InAs incorporating 47% GaAs and 10^16.1 zinc atoms per cm³, grown at 500 °C with anion share 0.2 under a hydrogen pressure of 10^−1 bar and subsequently heat-treated at 400 °C by r2SCAN (remark: an upper limit) -> log10 of the compensating charge density in e/cm³ 12
KBaNiF7 (P2_1/m), element: F, temperature: 800, vacancies: 0 by PET-MAD corrected by r2SCAN+U, by classical dynamics (remark: an upper limit) -> log₁₀ D*_F (800 K, perfect crystal, MD with DFT-corrected potential, value or upper limit) -6.23 cm²/s, log₁₀ σ_F (ionic, 800 K, perfect crystal, value or upper limit) -0.64 log₁₀ of S/cm
CaSiP2 (I-42d) by r2SCAN -> decomposition energy (negative if stable) 27 meV atom⁻¹
CLYC (Cs2LiYCl6) by r2SCAN+rVV10 -> mass per unit volume 3.41 g cm⁻³, decomposition energy (negative if stable) -28 meV atom⁻¹, E_coh 4.08 eV/atom [expt.: density = 3.31 g/cm³]
HgAs2O6 (P-31m) by r2SCAN+rVV10 -> mass per unit volume 7.25 g cm⁻³, decomposition energy (negative if stable) -71 meV atom⁻¹, E_coh 3.87 eV/atom
NiGa (P2_13) by r2SCAN -> ΔEf -0.40 eV/atom [expt.: NiGa (Pm-3m): formation enthalpy = -89.7 kJ/mol, or -0.465 eV per atom (give or take 0.02, by high-temperature direct synthesis calorimetry)]
Y2HfS5 (Pnma), H_i by the study of a defect (r2SCAN, against HSE06's band edges) -> formation energy of H_i⁺ at the VBM 0.26 eV, energy of formation of the defect with the Fermi energy at the gap centre, in the growth limit that favours it 1.29 eV
PtZrS4 (P-3m1) by r2SCAN+rVV10 -> magnetization M 0.00 μB per atom
NaLaVO4 (P4/nmm) by r2SCAN -> largest site-resolved magnetic moment 0.66 μ_B, saturation magnetisation μ_0M_s 0.00 T, ferromagnetic stabilization energy relative to the lowest competing magnetic order -68 meV per magnetic atom
MgPdF6 (R-3) by an optimally tuned hybrid (PBE-based) -> optimally tuned short-range exact-exchange fraction 38.4 %, spatial spread of the Wannier orbital on which the hybrid functional is tuned 3.16 Å²
Sr2NiO3 (Immm) by r2SCAN+U -> volume 14.1 Å^3/atom
RbBiF6 (R-3) by r2SCAN+rVV10 -> mass per unit volume 5.34 g cm⁻³, decomposition energy (negative if stable) -82 meV atom⁻¹, E_coh 3.53 eV/atom